- A15 Nb3Si (space group Pm-3n, no. 223), +2% biaxial strain in the (001) plane: PBEsol cell volume per atom 16.6 Å³ per atom; vs expt.: unstrained Nb3Si (Pm-3m): volume 18.79 Å³/atom (diffraction)